r2SCAN+D3(BJ)-ATM run on aluminum gallium oxide (Al3GaO4) (space group C2, monoclinic) finished: orientationally averaged effective hole mass (harmonic average) = 1.117 mₑ, max. Γ phonon freq. (computed cell) = 737.4 1/cm, energy of mixing ΔE_mix (reference states: GaO and AlO, both in space group Immm) = -32.05 meV/atom
WC run on strontium silver selenide (SrAg2Se2) (space group P-3m1, trigonal) finished: calculated band gap = 0.4 eV
rev-vdW-DF2 run on ScAuGe (space group P63mc), +1% uniaxial strain along [11-20] finished: calculated band gap = 0.0 eV
HSE06+D3 run on GaCl3 (space group P-1), at 3 GPa finished: volume per atom = 23 Å³ per atom; vs experiment: GaCl3 (C2/m) at ambient pressure: volume = 29.31 Å³/atom (diffraction)
PBEsol run on La2CoRh2Ni (space group C2/m) finished: volume per atom = 17 Å³ per atom
PBEsol run on CdInPSe (space group R3m) finished: volume per atom = 27 Å³ per atom
r2SCAN run on Ga3Al2P4Sb (space group R3m, rhombohedral) finished: length of lattice vector a = 3.957 Å, cell length c = 48.54 Å, crystal density = 3.850 g cm⁻³, average nearest-neighbor distance = 2.387 Å
r2SCAN run on RbAuClF2 (space group C2/m, monoclinic) finished: volume per atom = 24 Å³ per atom